We ran PET-OMat-S (machine-learned potential) on monoclinic Nb$_{6}$C$_{5}$ (under biaxial strain of +1.5% in the (010) plane) and found that its strain energy per atom is 7.815 meV/atom and its average of the two in-plane principal stresses (tension taken as positive) is 6.556 GPa.
We ran MACE-MPA-0+D3(BJ) (machine-learned potential) on a sheet of NiCl2 (on the lattice of ZnCl2) and found that its lowest zone-centre optic mode frequency (negative when imaginary) is 165.3 cm-1.
When monoclinic PtCo$_{3}$Ge$_{2}$Si$_{2}$ [Pm] (at a pressure of 6 GPa) is calculated with rev-vdW-DF2, the volume is 13.0 Å3/atom.
We ran r2SCAN on tetragonal intermetallic IrRh$_{2}$Sn [I4/mmm] (ε_[001] = +2.4%, uniaxial) and found that its volume is 15.4 Å3/atom.
When orthorhombic ordered Si$_{0.5}$Ge$_{0.5}$O$_{2}$ [Cmmm] (ε_[001] = -1.5%, uniaxial) is calculated with PBE, the lowest zone-centre optic mode frequency (negative when imaginary) is 180.2 cm-1 and the average electronic part of the relative permittivity is 3.897.
When monoclinic ScAlSi$_{2}$O$_{7}$ [C2] (under biaxial strain of +1.5% in the (100) plane) is calculated with rigid-ion Morse (force field), the strain energy per atom is 4.365 meV/atom and the average of the two in-plane principal stresses (tension taken as positive) is 4.356 GPa.
We ran PET-OMat-S+D3(BJ) (machine-learned potential) on trigonal ordered In$_{0.25}$Ga$_{0.75}$S [P3m1] and found that its volume is 22.5 Å3/atom.
We ran PBEsol on tetragonal ordered Ta$_{0.5}$Nb$_{0.5}$O$_{2}$ [P-42$_{1}$m] and found that its near-Fermi-level density of states (DOS, window half-width ≈ 0.4 eV) is 0.440 states/eV per atom.
When HfNi4Sn [F-43m] is calculated with PBEsol, the near-Fermi-level density of states (DOS, window half-width ≈ 0.2 eV) is 0.862 states/eV per atom.
When an isolated sheet of CrI$_{2}$ (chromium(II) iodide) is calculated with revPBE (remark: doubtful), the CBM effective mass is 1.10 m0.
We ran LAK on a sheet of GaTe and found that its formation energy per atom is -0.43 eV per atom.
When Ti3HfCP3 [R3m] (-1.5% uniaxial strain along [0001]) is calculated with PBE, the average transverse strain is 0.492 %.
When InSc3N4 [P-6m2] is calculated with r2SCAN (remark: without LO-TO splitting), the highest optical phonon frequency at Γ is 606 cm-1.
We ran PET-OMAD-S (machine-learned potential) on AuAg [P-6m2] and found that its formation energy per atom is -0.04 eV per atom. In experiments on Ag0.5Au0.5 (alloy, Fm-3m), the formation enthalpy is -0.95 kcal/mol (solid solution).
We ran MACE-MPA-0+D3(BJ) (machine-learned potential) on LaO8ScTa2 [Cm] (+1.5% equibiaxial strain in (001)) and found that its strain energy per atom is 4.467 meV/atom and its average of the two in-plane principal stresses (tension taken as positive) is 3.482 GPa.
We ran r2SCAN+D3(BJ) on rhombohedral ordered Ta$_{0.5}$Nb$_{0.5}$C [R-3m] and found that its volume is 11.1 Å3/atom.
When hexagonal MoSSe [P-6m2] is calculated with rev-vdW-DF2 (remark: without LO-TO splitting), the highest optical phonon frequency at Γ is 452 cm-1. In experiments on MoSSe (Janus 2H-type monolayer, P3m1), the highest zone-centre phonon is 441 cm⁻¹ (monolayer, 298 K, Raman).
We ran LDA on tetragonal barium iron sulfide BaFe$_{2}$S$_{4}$ [I4/m] (ε_[001] = -0.5%, uniaxial) and found that its lattice parameter a is 7.279 angstrom, its c is 4.929 angstrom, its density is 4.798 g/cm3, its average nearest-neighbor distance is 2.245 angstrom, its minimum distance from Fe to its nearest neighbors is 2.088 angstrom and its maximum first-shell bond length around iron is 2.088 angstrom.
We ran SevenNet-l3i5 (machine-learned potential) on tetragonal rutile tin dioxide (under biaxial strain of -2% in the (001) plane) (remark: without LO-TO splitting) and found that its highest optical phonon frequency at Γ is 757 cm-1. Experiment gives unstrained SnO2 (rutile, P42/mnm) a highest zone-centre phonon of 777 cm⁻¹ (single crystal, B2g mode).
We ran PBE on tetragonal intermetallic TaNiAl$_{2}$ [I4/mmm] (lattice fixed to that of TaNiGa$_{2}$) and found that its near-Fermi-level density of states (DOS, window half-width ≈ 0.2 eV) is 1.006 states/eV per atom, its mean magnitude of the group velocity on the Fermi surface is 2.302 10⁵ m/s and its largest on-site spin moment is 0.000 μ_B.
When zincblende gallium antimonide is calculated with PBE, the volume is 30.0 Å3/atom.
We ran r2SCAN on C54 titanium disilicide (at a pressure of 16 GPa) and found that its near-Fermi-level density of states (DOS, window half-width ≈ 0.2 eV) is 0.317 states/eV per atom.
We ran GW (G₀W₀@PBE) on SrAs2O6 [P-31m] (at 2 GPa) and found that its calculated direct band gap is 6.640 eV.
We ran PET-OMat-S (machine-learned potential) on calcite-type iron carbonate (ε_[1-100] = -1.5%, uniaxial) and found that its volume is 10.1 Å3/atom. Measurements on unstrained FeCO3 (R-3c) find a volume of 9.76 Å³/atom (diffraction).
When NaYBi [I4/mmm] (-1.5% biaxial strain in the (001) plane) is calculated with MACE-MPA-0 (machine-learned potential), the strain energy per atom is 4.079 meV/atom and the average of the two in-plane principal stresses (tension taken as positive) is -1.561 GPa.
When monoclinic bismuth ruthenium aluminum oxide Bi$_{2}$RuAlO$_{6}$ [C2/m] is calculated with MACE-MPA-0 (machine-learned potential), the lowest zone-centre optic mode frequency (negative when imaginary) is -165.6 cm-1.
When tetragonal ordered Ga$_{0.25}$Al$_{0.75}$N [P-4m2] (under biaxial strain of -3.6% in the (110) plane) is calculated with r2SCAN, the lattice parameter a is 3.116 angstrom, the c is 8.471 angstrom, the density is 4.184 g/cm3, the average nearest-neighbor distance is 1.876 angstrom, the minimum distance from Al to its nearest neighbors is 1.866 angstrom and the maximum first-shell bond length around aluminum is 1.874 angstrom.
When Sb4Se3SI4 [Pm] (+1% uniaxial strain along [100]) is calculated with PBE+D3(BJ), the calculated direct band gap is 1.396 eV.
When an isolated sheet of In$_{6}$Se$_{5}$S (biaxial in-plane strain ε = -1.2%) is calculated with HSE06@PBE (remark: doubtful), the EA is 3.93 eV.
We ran PBE on chalcopyrite NaPN$_{2}$ [I-42d] (under biaxial strain of -1.6% in the (001) plane) and found that its volume is 11.0 Å3/atom. In experiments on unstrained NaPN2 (I-42d), the volume is 10.78 Å³/atom (diffraction).
We ran PET-OMat-S (machine-learned potential) on RhCo11 [Pmm2] (at 20 GPa) and found that its volume is 9.9 Å3/atom.
When monoclinic indium scandium aluminum nitride InSc$_{2}$AlN$_{4}$ [P2/m] is calculated with PET-OMAD-S (machine-learned potential), the volume is 10.8 Å3/atom.